Simulation summary

1. Sm4O4Se3 (space group Amm2, #38): hybrid DFT (HSE06) (remark: 4f levels left out) calculated electronic band gap 2.14 eV; vs measured: band gap = 1.9 eV (diffuse reflectance)
2. La3GaO6 (space group Cmc21, #36): DFT (r2SCAN) B0 124 GPa
3. CsLiCl2 (space group P4/nmm, #129): r2SCAN+rVV10 ΔEf -2.23 eV per atom
4. YAlSi (space group Cmcm, #63): DFT (r2SCAN) net magnetization 0.00 μ_B/atom
5. scheelite-type LiBiF4: DFT (r2SCAN) ΔEf -2.80 eV per atom
6. Cu2VO5 (space group Pnnm, #58): hybrid DFT (HSE06) cell volume per atom 13.4 A^3/atom
7. ZrSnTe4 (space group P2/m, #10): hybrid DFT (HSE06) calculated electronic band gap 0.00 eV
8. BiInSe3 (space group P21/m): r2SCAN+rVV10 calculated density 6.67 g cm⁻³, decomposition energy (negative if stable) 3 meV per atom, atomisation energy per atom 3.20 eV per atom